{"formula": "delafossite LaCuO2", "sg": "R-3m", "case": "+2.4% biaxial strain in the (0001) plane, other dimensions held", "xc": "HSE06 hybrid DFT", "remark": "without LO-TO splitting", "top optical phonon [cm-1]": 618, "lab value": "unstrained LaCuO2 (3-layer polytype, R-3m): highest zone-centre phonon = 652 cm⁻¹ (powder, Raman)"}
{"formula": "LiNbPtHg", "sg": "F-43m", "xc": "DFT-LDA", "mean electron mass [m_e]": 2.94}
{"formula": "Ga5AsSb4", "sg": "Cm", "xc": "DFT (PBEsol)", "energy of formation [eV/atom]": -0.15}
{"formula": "HfTi5Mo2Ga4", "sg": "C2/m", "xc": "OFR2", "density of states within about 0.4 eV of the Fermi level [states/eV per atom]": 0.571}
{"formula": "LaBiO2S", "sg": "P21/m", "xc": "HSE06 hybrid DFT", "highest zone-centre vibration of the computed cell [cm⁻¹]": 470.6}
{"formula": "FrScTe2", "sg": "P63/mmc", "xc": "HSE06 hybrid DFT", "energy of formation [eV/atom]": -1.39}
{"formula": "MAX-phase V2GaC", "xc": "LAK", "volume [Å³/atom]": 12.1}
{"formula": "BeMg2CdTe4", "sg": "Cm", "xc": "DFT (PBEsol)", "mean electronic relative permittivity": 6.824, "long-wavelength refractive index (mean over directions)": 2.612}
{"formula": "Sc3Mo", "sg": "Immm", "xc": "HSE06 hybrid DFT", "density of states within about 0.2 eV of the Fermi level [states/eV per atom]": 0.734, "mean Fermi velocity [10⁵ m/s]": 2.702}
{"formula": "HfZrTa2Si2", "sg": "I4mm", "xc": "PET-OMAD-S (machine-learned potential)", "shear modulus (Hill average) [GPa]": 47.00, "Young's modulus (Hill average) [GPa]": 128.1, "elastic constant C11 [GPa]": 180.8, "elastic constant C12 [GPa]": 175.7, "elastic constant C13 [GPa]": 97.16, "elastic constant C33 [GPa]": 300.7}
{"formula": "In6AsP2Sb3", "sg": "C2/m", "xc": "DFT (PBEsol)", "mean distance from As to its 6 nearest neighbours [Å]": 2.812, "mean distance from P to its 6 nearest neighbours [Å]": 2.736}
{"formula": "Al3GaP2N2", "sg": "I4/mmm", "xc": "GAM", "volume [Å³/atom]": 12.6}
{"formula": "Lu4SnC2As", "sg": "P-6m2", "xc": "BEEF-vdW", "density of states within about 0.2 eV of the Fermi level [states/eV per atom]": 0.241}
{"formula": "NaAcPb2Se4", "sg": "I4/mmm", "xc": "SevenNet-l3i5 (machine-learned potential)", "volume [Å³/atom]": 30.1}
{"formula": "rock-salt PbSe", "sg": "Fm-3m", "case": "+4.5% shear strain between [110] and [001]", "xc": "rVV10", "remark": "doubtful: the gap is so narrow that the bands may be crossed or inverted", "theoretical smallest direct gap [eV]": 0.332, "lab value": "unstrained PbSe (rocksalt, Fm-3m): smallest direct gap = 0.29 eV (300 K)"}
{"formula": "CdI2-type nickel dioxide", "xc": "SevenNet-0+D3(BJ) (machine-learned potential)", "remark": "without LO-TO splitting", "top optical phonon [cm-1]": 527}
{"formula": "Cd2Zn2S3Te", "sg": "P3m1", "case": "in the Mg2Zn2S3Te lattice", "xc": "MACE-MPA-0 (machine-learned potential)", "remark": "without LO-TO splitting", "top optical phonon [cm-1]": 328}
{"formula": "InAl4As2Sb3", "sg": "Cm", "xc": "DFT (PBEsol)", "theoretical smallest direct gap [eV]": 0.811}
{"formula": "ScAgSn", "sg": "Amm2", "xc": "HSE06 hybrid DFT", "energy of formation [eV/atom]": -0.45}
{"formula": "CuBaF3", "sg": "Pm-3m", "xc": "HSE06 hybrid DFT", "theoretical band gap [eV]": 1.70}
{"formula": "SrCa2As2", "sg": "P-3m1", "case": "biaxially strained by +2.4% in the (0001) plane", "xc": "PET-OMat-S (machine-learned potential)", "energy relative to the unstrained cell [meV/atom]": 7.058, "mean in-plane stress, positive in tension [GPa]": 1.455}
{"formula": "CaS2 (calcium disulfide)", "sg": "I4/mcm", "xc": "DFT (PBEsol)", "remark": "without LO-TO splitting", "top optical phonon [cm-1]": 481}
{"formula": "WNi3", "sg": "Pm-3n", "xc": "SevenNet-l3i5 (machine-learned potential)", "volume [Å³/atom]": 12.4}
{"formula": "WPdPt", "sg": "Cmcm", "case": "biaxially strained by +2.4% in the (100) plane", "xc": "DFT (PBEsol)", "volume [Å³/atom]": 15.3}